Simulation summary

r2SCAN run on GdLuO₃ (R3̄) finished: net magnetic moment μ = 0.00 μB per atom
r2SCAN+rVV10 run on RbGdTe₄ (P4/nbm) finished: net magnetic moment μ = 0.00 μB per atom
r2SCAN run on Os2HfSn (Fm-3m) finished: net magnetic moment μ = 0.00 μB per atom
r2SCAN run on Sc₇Zr₂Cl₁₁ (Amm2) finished: net magnetic moment μ = 0.04 μB per atom
r2SCAN run on cubic perovskite RbHgF₃ (Pm3̄m) finished: net magnetic moment μ = 0.00 μB per atom
r2SCAN+rVV10 run on Ar₂K₃F₃ (I4/mmm) finished: net magnetic moment μ = 0.00 μB per atom
PBEsol run on KNiSe (P6₃/mmc) (remark: the magnetic order is undecided) finished: net magnetic moment μ = 0.00 μB per atom
r2SCAN+D4 run on dolerophanite (copper(II) oxysulfate) finished: net magnetic moment μ = 0.00 μB per atom [expt.: CuS0.5O2.5 (alloy, C2/m): saturation moment per atom 0.0575 μB (along b, 1.5 K, neutron diffraction)]
r2SCAN run on CsAu₂As (R3̄m) finished: net magnetic moment μ = 0.00 μB per atom
r2SCANh run on hexagonal antiperovskite Ba3SbN (P63/mmc) finished: net magnetic moment μ = 0.00 μB per atom
r2SCAN run on Ti3Al (P63/mmc) finished: net magnetic moment μ = 0.00 μB per atom
r2SCAN+rVV10 run on paraelectric h-LuFeO₃ finished: net magnetic moment μ = 0.00 μB per atom [expt.: LuFeO3 (orthoferrite, Pnma): saturation moment per atom 0.0108 μB (in a saturating field, weak ferromagnetic moment of canted antiferromagnet)]
PBE run on RhPd8Pb (P4/m) finished: net magnetic moment μ = 0.00 μB per atom
r2SCAN+rVV10 run on BaCrBr4 (I4/mcm) finished: net magnetic moment μ = 0.00 μB per atom
PBE run on CsPrTe₂ (R3̄m) (remark: 4f moments left out) finished: net magnetic moment μ = 0.00 μB per atom
r2SCAN run on RbTiF₃ (Pm3̄m) finished: net magnetic moment μ = 0.00 μB per atom
r2SCAN run on ReMn₃C (P4/mmm) finished: net magnetic moment μ = 0.43 μB per atom
r2SCAN run on NiSiP4 (P21/c) finished: net magnetic moment μ = 0.00 μB per atom
r2SCAN run on TaNbReB (Cmcm) finished: net magnetic moment μ = 0.00 μB per atom
r2SCAN run on LiYbSn (P-6m2) finished: net magnetic moment μ = 0.03 μB per atom
r2SCAN run on Li₄Ca₂MgSi₂N₆ (C2/m) finished: net magnetic moment μ = 0.00 μB per atom
r2SCANh run on Li3As (P63/mmc) finished: net magnetic moment μ = 0.00 μB per atom
r2SCAN+rVV10 run on NaTlHg₂F₆ (R3) finished: net magnetic moment μ = 0.00 μB per atom
r2SCAN+rVV10 run on K2NiF4-type Sr₂ZrO₄ finished: net magnetic moment μ = 0.00 μB per atom